According to r²SCAN, GaAlB2N4 (R3m, no. 160) (+1% isotropic strain within the (0001) plane) has a computed bandgap of 3.34 eV. According to HSE, ZnCd2Se3 (P3m1, no. 156) (-3% [0001] uniaxial strain) has a computed bandgap of 1.63 eV. As measured, unstrained ZnCd2Se3 (alloy, P63mc) has a band gap of 1.99 eV (295 K, photoluminescence). According to GGA-PBEsol, CsLi2F3 (I4/mmm, no. 139) has a computed bandgap of 7.19 eV. At the HSE06+D3(BJ) level, ZrSn2Se6 (P-3m1) shows a computed bandgap of 0.85 eV. At the HISS level, Y2NiGa (P4/mmm) shows a computed bandgap of 0.00 eV. According to rVV10, Zr2SnPtTe8 (P3m1, no. 156) has a computed bandgap of 0.00 eV. According to HSE, Cs2MnF5 (P4/mmm, no. 123) has a computed bandgap of 4.20 eV. According to HSE06+D3(BJ), 2H-tantalum disulphide (+1.5% [11-20] uniaxial strain) has a computed bandgap of 0.00 eV.